Q: What does r2SCAN meta-GGA give for Zr₃FeSi₃ in C2/m?
A: The density of states within about 0.4 eV of the Fermi energy is 0.481 states/eV per atom.

Q: What does r2SCAN+D3(BJ)-ATM give for Sb on the Sn site (SbSn) in MgCd₃Sn₂O₈ in Imm2 (1 in 4)?
A: The ΔE_sub is 1.6 eV.

Q: What does SevenNet-l3i5 (machine-learned potential) give for La3CrAl3Ge2 in P-62m?
A: The G_VRH is 30.63 GPa, the aggregate Young's modulus Y (VRH) is 80.28 GPa, the elastic tensor component C11 is 91.30 GPa, the elastic tensor component C12 is 52.17 GPa, the elastic tensor component C13 is 55.48 GPa and the elastic tensor component C33 is 141.0 GPa.

Q: What does HSE06 hybrid DFT give for a (001)-oriented surface of ScPdGa in Pnma (7.5 Å film) (remark: doubtful: it includes the strain energy of another functional's geometry)?
A: The specific surface energy is 1.8 J m⁻².

Q: What does optB88-vdW give for MoRh₃Zn₂ in P4/mmm (remark: doubtful: it includes the strain energy of another functional's geometry)?
A: The E_form is -0.4 eV/atom.

Task: estimate the DFT (PBEsol) result for Pb substituting for Mn in rock-salt MnN in Fm-3m (1 in 16) (remark: not the ground state).
Answer: density of states within about 0.4 eV of the Fermi energy 0.606 states/eV per atom, spin polarisation of the electronic states near the Fermi level -5.28 % and max. atomic spin moment ms 2.573 Bohr magnetons

Q: What does r2SCAN meta-GGA give for Zr on the La site (ZrLa) (8-fold site) in LaTaN₂O in Pmc2₁ (1 in 8)?
A: The ΔE_sub is 1.5 eV.

Task: estimate the WC result for CsPS₃ in Immm.
Answer: E_form -0.9 eV/atom

Q: What does DFT (PBEsol) give for a neutral vanadium antisite on the Cu site in VAu₆Cu in Pmmm (32-atom cell, from the pure elements)?
A: The ΔEf is 0.7 eV.

Q: What does HISS give for a (010)-oriented surface of In₂Ga₂P₃As in Cm (6.0 Å film)?
A: The E_vac − E_CBM is 4.2 eV.

Q: What does HSE06 hybrid DFT give for Ga6AsP4Sb in P1?
A: The E_form is -0.3 eV/atom.

Task: estimate the HSE06 hybrid DFT result for Mn on the Ru site (MnRu) in SrRuNiO₆ in P312 (25% Mn).
Answer: total spin magnetic moment of the cell 7 Bohr magnetons and max. atomic spin moment ms 2.154 Bohr magnetons

Task: estimate the r2SCANh result for Ti on the As site (TiAs) (6-fold site) in As₂Se₃ in C2/m (12.5% Ti).
Answer: calculated E_LUMO − E_HOMO 0.606 eV, total spin magnetic moment of the cell 1 Bohr magnetons and max. atomic spin moment ms 0.883 Bohr magnetons

Task: estimate the DFT (PBEsol) result for an atomically thin sheet of HgTeSe₂.
Answer: E_vac − E_CBM 3.8 eV

Task: estimate the DFT (PBEsol) result for the neutral Au vacancy (VAu) (site 5 of 5) in Mg₃Au₁₂In in P4/mmm (32-atom cell, from the pure elements).
Answer: ΔEf 0.5 eV

Task: estimate the HSE06 hybrid DFT result for Cd₃Hg₂ZnSbSe₅ in P1 (middle pair) (remark: doubtful: it includes the strain energy of another functional's geometry).
Answer: binding energy Eb of the defect pair (negative for attraction) -0.730 eV

Q: What does r2SCAN meta-GGA give for Ge on the In site (GeIn) in YScInN₃ in Pmmn (1 in 8)?
A: The unit-cell edge length a is 3.313 Å, the unit-cell edge length b is 4.716 Å, the c-axis lattice parameter is 9.887 Å, the average nearest-neighbor distance at the 6-coordinate dopant site is 2.323 Å and the relative change in volume per atom is -0.252 %.

Q: What does SOGGA11 give for Zr4Zn2In5 in P2/m?
A: The mean atomic volume is 22 Å³/atom.

Q: What does PBEsol+DMFT give for CaTaNb₂O₈ in Cm?
A: The highest long-lived on-site d-electron moment in the paramagnetic (PM) phase is 0.458 Bohr magnetons, the largest instantaneous d-shell moment m_inst is 1.462 Bohr magnetons and the QP mass enhancement is 1.573.

Q: What does DFT (PBEsol) give for a (010)-oriented surface of Mg₂Cd₃S₂Se₃ in Cm (6.3 Å film)?
A: The IP is 5.9 eV.

Task: estimate the PET-OMAD-S (machine-learned potential) result for a neutral Rh antisite on the Mo site (RhMo) (site 2 of 3) in Nb₆Mo₅Rh in C2/m (24-atom cell, from the pure elements).
Answer: ΔEf -0.6 eV

Task: estimate the HLE16 result for N substituting for O (site 2 of 2) in a sheet of MoO2Cl2 (12.5% N).
Answer: calculated max. energy gap near EF 1.578 eV and calculated E_LUMO − E_HOMO 0.194 eV

Q: What does DFT (PBEsol) give for MoIr₂Al in P4/mmm?
A: The lowest optical phonon frequency at Γ (imaginary shown as negative) is 114.0 cm⁻¹.

Task: estimate the vdW-DF-cx result for a (101)-oriented surface of Ta₂Nb₂Mn in I4/mmm (12.4 Å film) (remark: doubtful: it includes the strain energy of another functional's geometry).
Answer: specific surface energy 3.2 J m⁻²

Q: What does r2SCAN meta-GGA give for the neutral Ba vacancy (VBa) in Ba₂Ti₅O₉ in P4/mmm (32-atom cell)?
A: The mean outward displacement of first-shell atoms from the defect site is 0.049 Å and the max. displacement of host atoms is 0.164 Å.

Q: What does HSE06 hybrid DFT give for a neutral Bi interstitial in Au3InSnBi in R3 (24-atom cell) (remark: doubtful: the cells may differ in a second way, such as a distortion that only some of them made, so their differences needn't come from the stated change)?
A: The density of states within about 0.4 eV of the Fermi energy is 0.339 states/eV per atom.

Q: What does MACE-MPA-0 (machine-learned potential) give for a neutral Sr antisite on the Zn site (SrZn) in Sr₂ZnNSb in P2₁/m (30-atom cell, from the pure elements)?
A: The ΔEf is 1.3 eV.

Task: estimate the r2SCAN meta-GGA result for the neutral S vacancy (VS) (site 1 of 2) in K₂CdSnS₄ in C2 (32-atom cell, from the pure elements).
Answer: ΔEf 1.9 eV

Q: What does SevenNet-0 (machine-learned potential) give for Hg on the Ag site (HgAg) (site 4 of 6) in AuAg₃In₂ in P3m1 (1 in 24) (remark: doubtful: it relaxed to a cell whose proportions differ from the given one's by over 8%)?
A: The ΔE_sub is 0.1 eV.

Task: estimate the DFT-LDA result for CaH2 in Fm-3m.
Answer: mean atomic volume 12 Å³/atom
Experimentally, CaH2 (Pnma) has a volume of 11.98 Å³/atom (diffraction).

Task: estimate the HSE06 hybrid DFT result for a (100)-oriented surface of Ba₂CdB₂O₆ in C2/m (8.5 Å film).
Answer: calculated minimum direct energy gap 4.080 eV

Q: What does DFT-LDA give for a neutral Zn antisite on the Sc site (ZnSc) in B2 ScZn in Pm3̄m (32-atom cell)?
A: The density of states within about 0.4 eV of the Fermi energy is 0.868 states/eV per atom.